First-principles data

Formula  Symmetry  Case  Theory  Remark  Highest-frequency Γ mode without LO–TO splitting [cm^-1]  measured
4H-gallium monoselenide  -  ε = +2% along [11-20], all other strain components zero  rVV10  without LO-TO splitting  283  unstrained GaSe (ε, P-6m2): highest zone-centre phonon = 308 cm⁻¹ (298 K, A1' mode, Raman)
TaWRu4Pt2  I4/mmm  -  HSE06  without LO-TO splitting  267  -
rhombohedral Mg2Co3Ga  #166  -  HSE06  doubtful; without LO-TO splitting  325  -
NbBS  R-3m  on the lattice of NbBSe  rVV10  without LO-TO splitting  619  -
rhombohedral Ti3VC2  #166  -  PBEsol  without LO-TO splitting  697  -
N  C2221  at 3 GPa  optB88-vdW  without LO-TO splitting  2436  N2 (Pa-3) at ambient pressure: highest zone-centre phonon = 2328 cm⁻¹ (Raman)
trigonal ScTlSnBr6  #149  -  r2SCAN  without LO-TO splitting  227  -
tetragonal B2AsN  #115  -  r2SCAN  without LO-TO splitting  862  -
Rb2K2Sr3CaAs4  Fmm2  -  MACE-MPA-0+D3(BJ) (machine-learned potential)  without LO-TO splitting  192  -
monoclinic Nb6C2ON3  #8  under biaxial strain of -1.2% in the (001) plane  SevenNet-l3i5 (machine-learned potential)  without LO-TO splitting  704  -
cubic CdRh2Sn  #225  -  HSE06  without LO-TO splitting  182  -
Cs2InScS4  P-3m1  -  HSE06  without LO-TO splitting  347  -